{"compound": "Ca2RhAl3", "space_group": "R-3m", "method": "MACE-MPA-0 (machine-learned potential)", "remark": "without LO-TO splitting", "highest zone-center phonon frequency [cm⁻¹]": 283}
{"compound": "Cu4Zn5", "space_group": "I4/mmm", "system": "at 16 gigapascals", "method": "HSEsol", "calculated band gap [eV]": 0.00}
{"compound": "SnVS3Se", "space_group": "P3m1", "system": "on the lattice of SnTaS3Se", "method": "rVV10", "remark": "without LO-TO splitting", "highest zone-center phonon frequency [cm⁻¹]": 322}
{"compound": "ScAs3Se6", "space_group": "R3m", "method": "rVV10", "volume [Å³ per atom]": 24.2}
{"compound": "CaCuSr2", "space_group": "P4mm", "method": "SevenNet-0 (machine-learned potential)", "volume [Å³ per atom]": 36.3}
{"compound": "PSe4Y", "space_group": "P-1", "system": "at 1.5 gigapascals", "method": "HSE06+D3", "longest distance from P to its first shell of neighbours [Å]": 2.217, "change in volume [%]": -7.713}
{"compound": "RhZr", "space_group": "Cmcm", "method": "HSE06", "volume [Å³ per atom]": 17.8, "observed": "RhZr (Pm-3m): volume = 17.89 Å³/atom (diffraction)"}
{"compound": "SnSr4Te5", "space_group": "I4/mmm", "method": "HSE06", "formation energy [eV per atom]": -1.60}